Computed values

orthorhombic SiS2 in Ibam by RPBE+D3 (remark: doubtful: it includes the strain energy of another functional's geometry) => formation enthalpy -0.7 eV/atom [measured: formation enthalpy -250.6 kJ/mol (298 K)]
Cd4TeSSe2 in Cm, 1 + 1 superlattice by PET-OMat-S (machine-learned potential) => V/N 25 Å³/atom
MoSSe, 2D form, two layers, parallel, S over Se by HSEsol => computed bandgap 1.6 eV
LaThAg<sub>4</sub> in P6/mmm, hexagonal, 1 + 1 superlattice by PET-OMat-S (machine-learned potential) => stiffness matrix element C44 21.90 GPa, Poisson's ratio ν<sub>H</sub> in the Hill approximation 0.346, longitudinal sound speed in the polycrystalline material 3.193 km s⁻¹, isotropic aggregate V<sub>S</sub> 1.548 km s⁻¹, Θ<sub>D</sub> (elastic) 179.3 K
Al<sub>2</sub>B<sub>2</sub>N<sub>2</sub>AsP in P-6m2, hexagonal, 1 + 1 superlattice by PBE+D3(BJ) => density 2.989 g cm⁻³, average nearest-neighbor distance ⟨d<sub>NN</sub>⟩ 1.852 Å, lattice parameter a 3.209 Å, length of lattice vector c 13.05 Å, average nearest-neighbor distance around As (CN = 3) 1.852 Å, average nearest-neighbor distance around P (CN = 3) 1.852 Å
ordered Ba<sub>0.5</sub>Sr<sub>0.5</sub>Mo<sub>0.5</sub>W<sub>0.5</sub>O<sub>3</sub> in P4/mmm, tetragonal, 2 + 2 superlattice by PET-OMat-S (machine-learned potential) => V/N 14 Å³/atom
ordered BeI<sub>0.25</sub>Br<sub>1.5</sub>Cl<sub>0.25</sub> in Pm, monoclinic, 2 + 2 superlattice by r2SCAN+D3(BJ) => computed bandgap 5.5 eV
ordered Sn<sub>0.25</sub>Si<sub>0.75</sub> in P3m1, trigonal by GGA-PBEsol => V/N 23 Å³/atom
Mg<sub>6</sub>SSe<sub>5</sub> in Cm, monoclinic by PET-OMat-S (machine-learned potential) => formation enthalpy -1.3 eV/atom
ordered Ga<sub>0.5</sub>Al<sub>0.5</sub>As in P3m1, trigonal by GW (G0W0 from PBE) => computed bandgap 1.5 eV
ordered K<sub>0.5</sub>Na<sub>0.5</sub>LiTe in Pccm, orthorhombic, 2 + 2 superlattice by GGA-PBEsol => orientationally averaged effective hole mass (harmonic average) 0.539 m_0
ordered Ga<sub>0.75</sub>Al<sub>0.25</sub>Sb<sub>0.5</sub>As<sub>0.5</sub> in Pmm2, orthorhombic, 2 + 2 superlattice by PET-MAD-S 1.6 (machine-learned potential) => B<sub>0</sub> 57 GPa
C, sheet by HSE03 => computed bandgap 0.0 eV
CaC2-type barium dioxide by PBE+D3 => V/N 17 Å³/atom [measured: volume 16.33 Å³/atom (diffraction)]
GaS, sheet, two layers, turned 180°, S over S by PBE+D3(BJ) => ionization potential (IP) 6.1 eV
ordered Mg<sub>0.25</sub>Cd<sub>0.25</sub>Zn<sub>0.5</sub>O in P3m1, trigonal, 2 + 2 superlattice by GGA-PBEsol => V/N 13 Å³/atom
TiMo<sub>2</sub>RuCN in Pmm2, orthorhombic, 2 + 2 superlattice by r²SCAN => average nearest-neighbor distance around C (CN = 6) 2.101 Å
KSnSb in P63mc by GGA-PBEsol => G<sub>H</sub> 13.49 GPa, VRH-averaged elastic modulus E 33.83 GPa, stiffness matrix element C11 45.09 GPa, stiffness matrix element C12 14.74 GPa, stiffness matrix element C13 14.72 GPa, stiffness matrix element C33 31.12 GPa
Nb<sub>2</sub>Mo<sub>4</sub>IrPt in Pm, monoclinic by DFT-LDA => V/N 15 Å³/atom
InMnO<sub>3</sub> in P6<sub>3</sub>/mmc, hexagonal by r²SCAN (remark: not the ground state; doubtful: it includes the strain energy of another functional's geometry) => formation enthalpy -2.0 eV/atom
ordered ZrTa<sub>0.5</sub>Nb<sub>0.5</sub>N<sub>2</sub> in Cm, monoclinic, 1 + 1 superlattice by PET-OMAD-S (machine-learned potential) => V/N 11 Å³/atom
ScInB<sub>2</sub>O<sub>6</sub> in R-3, rhombohedral, 1 + 1 superlattice by DFT-LDA (remark: doubtful: it includes the strain energy of another functional's geometry) => formation enthalpy -2.8 eV/atom
PdPtNi2Ge4 in Pm, 2 + 2 superlattice by GGA-PBEsol => DOS near E<sub>F</sub> (about ±0.4 eV) 0.315 states/eV per atom
Mg<sub>2</sub>ZnAs<sub>2</sub> in P-4m2, tetragonal by GGA-PBE => formation enthalpy -0.4 eV/atom
MoSe2, sheet, two layers, parallel, Se over Se by DFT-LDA => adhesion energy between the two layers 0.081 J/m²
chalcopyrite copper thiogallate by BLYP (remark: doubtful: it includes the strain energy of another functional's geometry) => formation enthalpy -0.6 eV/atom
NiAgCu<sub>2</sub> in P4/mmm, tetragonal by r²SCAN (remark: doubtful: it includes the strain energy of another functional's geometry) => formation enthalpy 0.2 eV/atom
PdPtNi2Zn4 in Pmmm, 1 + 1 superlattice by GGA-PBE => B<sub>0</sub> 151 GPa
Ga<sub>2</sub>NP in P3m1, trigonal by GGA-PBE => lattice parameter a 3.554 Å, length of lattice vector c 5.902 Å, density 4.744 g cm⁻³, average nearest-neighbor distance ⟨d<sub>NN</sub>⟩ 2.089 Å, ⟨d<sub>NN</sub>⟩ for Ga 2.052 Å
GeSSe in P3m1, trigonal by PBEsol+D3(BJ) => stiffness matrix element C44 14.99 GPa, Γ-point frequency of the computational cell's topmost phonon branch 354.9 cm-1, Poisson's ratio ν<sub>H</sub> in the Hill approximation 0.288
InBAl<sub>2</sub>Sb<sub>2</sub>P<sub>2</sub> in Pmm2, orthorhombic by MACE-MPA-0 (machine-learned potential) => formation enthalpy 0.0 eV/atom
ordered In<sub>0.5</sub>Ga<sub>0.5</sub>Te, 2D form, two layers, turned 180°, Te over Ga by PBE+D4 (remark: doubtful) => EA 4.1 eV